Calculations on dicobalt nitride (Pnnm, No. 58) with r2SCAN meta-GGA yield a volume per atom of 9.2 Å^3/atom. In the lab, it shows a volume of 9.52 Å³/atom (diffraction).

Calculations on MnFeCo6 (Amm2, No. 38) with r2SCAN meta-GGA yield an E_f of -0.11 eV atom⁻¹.

Calculations on CaTi4Rh5 (P4/mmm, No. 123) with r2SCAN with the coupling to phonons yield a γ (r2SCAN, with SOC correction if any) of 39.05 mJ/(mol K²).

Calculations on SrMg2(AsO4)2 (R-3) with DD-r2SCANH with spin-orbit coupling yield a theoretical band-gap energy of 7.50 eV.